DFT results

PBEsol gives Co2 Ge1 Si1 in Cm, monoclinic (+1.6% uniaxial strain parallel to [001]) a volume of 12 Å³/atom.
MACE-MPA-0 (machine-learned potential) predicts that AuCu3-type YSn$_3$ in Pm$\bar{3}$m, cubic has a volume of 26 Å³/atom.
r²SCAN predicts that Ta5Mo in Cmmm (at 12 GPa) has a volume of 17 Å³/atom.
r²SCAN predicts that GaAl4AsSb4 in Imm2 (at 3 GPa) has a mean electron effective mass of 0.17 m_e.
PET-MAD-S 1.6 (machine-learned potential) predicts that B1 Sn1 Ta1 Zr1 in P3m1, trigonal (remark: without LO-TO splitting) has a highest zone-center phonon frequency of 660 cm-1.
PBEsol predicts that Se1 Sn3 Te2 in I4/mmm, tetragonal (with the lattice vectors of Ge$_3$SeTe$_2$) has a density of states within about 0.2 eV of the Fermi level of 0.146 states/eV per atom.
HSEsol predicts that Al5PtNi2 in I4/mmm has a calculated band gap of 0.0 eV.
PBEsol gives rutile VO$_2$ a volume of 10 Å³/atom. In experiments on it, the volume is 9.77 Å³/atom (diffraction).
PET-OMat-S+D3(BJ) (machine-learned potential) predicts that S1 Si1 Zr1 in P4/nmm, tetragonal (-3% equibiaxial strain in (110)) has an energy relative to the unstrained cell of 33.24 meV/atom and a mean in-plane stress, positive in tension of -11.60 GPa.
optPBE-vdW predicts that Br6 Cu1 Ir1 in C2/m, monoclinic has a density of states within about 0.2 eV of the Fermi level of 0.825 states/eV per atom, a spin polarisation near the Fermi level of 7.25 % and a largest spin moment on one atom of 0.246 μB.
HSE06 gives Mo1 Ni7 in P$\bar{6}$m2, hexagonal an elastic constant C33 of 405.1 GPa, an elastic constant C44 of 60.62 GPa, a Poisson's ratio (Hill average) of 0.342, a longitudinal speed of sound in a polycrystal of 5.970 km/s, a transverse speed of sound in a polycrystal of 2.928 km/s and an elastic Debye temperature of 440.8 K.
r²SCAN+D3(BJ) predicts that Hf1 Se8 Sn2 Ti1 in P$\bar{1}$, triclinic has a volume of 25 Å³/atom.